DFT results

Calculations on cubic pyrochlore calcium pyrotantalate (at p = 2.5 GPa) with PET-OMat-S (machine-learned potential) yield a volume of 13.1 Å³ per atom. When Ca2Ta2O7 (Fd-3m) at ambient pressure is measured, the volume is 12.67 Å³/atom (diffraction).

Calculations on PtIrSr2Ge6 [No. 38] with HSE06 yield a volume of 20.3 Å³ per atom.

With PBEsol, we obtain for MgHg5S2Te4 [P3m1] a volume of 31.1 Å³ per atom.

Calculations on lithium stannate [No. 65] (-1.2% strain applied along the [100] axis) with LDA yield a volume of 10.3 Å³ per atom.

Calculations on KLu2NbO6 [R3] with r2SCAN yield a volume of 14.0 Å³ per atom.

With LDA, we obtain for RhPSe [No. 198] a volume of 15.8 Å³ per atom.

With GFN1-xTB (tight binding), we obtain for AlGa3P3Sb [No. 160] a volume of 23.4 Å³ per atom.

With N12, we obtain for PdPt2Y [No. 123] a volume of 16.9 Å³ per atom.